* SrZnO2 [#166], S_{O} center, substitution level 1/14: HSE06 hybrid DFT calculated widest gap in the density of states around EF 3.615 eV, calculated gap between the highest occupied and lowest unoccupied levels 3.615 eV; vs experiment: SrZnO2 (Pnma): band gap = 3.95 eV (nanostructure, optical absorption edge)
* HgZn2Te3 [#6], neutral Te_{i} center, 24-atom supercell: optB86b-vdW calculated widest gap in the density of states around EF 0.385 eV, calculated gap between the highest occupied and lowest unoccupied levels 0.385 eV
* GeSi5 [#5], Bi_{Ge} center, substitution level 1/8: r2SCAN meta-GGA calculated widest gap in the density of states around EF 0.411 eV, calculated gap between the highest occupied and lowest unoccupied levels 0.000 eV
* ordered Cd0.5Zn0.5In2O4 [#160], neutral V_{In} center (6-fold site), 28-atom supercell: r2SCAN meta-GGA calculated widest gap in the density of states around EF 0.470 eV, calculated gap between the highest occupied and lowest unoccupied levels 0.000 eV
* MgCu2SnTe4 [#121], Bi_{Sn} center, substitution level 1/4: HSE06 hybrid DFT calculated widest gap in the density of states around EF 0.401 eV, calculated gap between the highest occupied and lowest unoccupied levels 0.000 eV
* YTlSeTe [#187], neutral V_{Se} center, 32-atom supercell: DD-RSH-CAM (remark: doubtful) calculated widest gap in the density of states around EF 0.776 eV
* Pb5SnS5Se [P3m1], Ge substituting for Sn, 1 in 4: DD-PBE0 calculated widest gap in the density of states around EF 0.587 eV, calculated gap between the highest occupied and lowest unoccupied levels 0.587 eV
* Hf2ZrSnSe8 [#156], S_{Se} center (site 2 of 8), substitution level 1/24: HSE06+D3(BJ) calculated widest gap in the density of states around EF 1.077 eV, calculated gap between the highest occupied and lowest unoccupied levels 1.077 eV
* KTaN2 [#122], neutral O_{i} center, 32-atom supercell: r²SCAN+D3(BJ)-ATM calculated widest gap in the density of states around EF 3.089 eV, calculated gap between the highest occupied and lowest unoccupied levels 3.089 eV; vs experiment: undoped KTaN2 (Pbca): band gap = 2.5 eV (powder, diffuse reflectance)
* SiO2 [#40], S_{O} center (site 1 of 3), substitution level 1/32: MGGAC calculated widest gap in the density of states around EF 6.016 eV, calculated gap between the highest occupied and lowest unoccupied levels 6.016 eV; vs experiment: undoped SiO2 (quartz, P3121): band gap = 9.0 eV (approximate)
* Ga3Al4PAs6 [#8], Si_{Ga} center (next to 2 As and 2 P), substitution level 1/6: GGA-PBEsol calculated widest gap in the density of states around EF 0.846 eV, calculated gap between the highest occupied and lowest unoccupied levels 0.000 eV
* Ca4LaB3O10 [#8], S_{O} center (site 2 of 6), 3.33% S substitution: GGA-PBEsol calculated widest gap in the density of states around EF 4.147 eV, calculated gap between the highest occupied and lowest unoccupied levels 4.147 eV
* Rb2CN2 [#12], neutral V_{Rb} center, 35-atom supercell: SOGGA11 calculated widest gap in the density of states around EF 3.610 eV, calculated gap between the highest occupied and lowest unoccupied levels 0.000 eV
* hexagonal Mg3BN3, Zn_{Mg} center (4-fold site), 16.7% Zn substitution: HSE06 hybrid DFT calculated widest gap in the density of states around EF 2.334 eV, calculated gap between the highest occupied and lowest unoccupied levels 2.334 eV
* alpha-As2Te3 [#12]: HSE06+D3(BJ) calculated widest gap in the density of states around EF 0.529 eV, calculated gap between the highest occupied and lowest unoccupied levels 0.529 eV; vs experiment: band gap = 1.0 eV (298 K)
* Ga2Al2NP3 [#1]: DD-r²SCANH calculated widest gap in the density of states around EF 1.290 eV, calculated gap between the highest occupied and lowest unoccupied levels 1.290 eV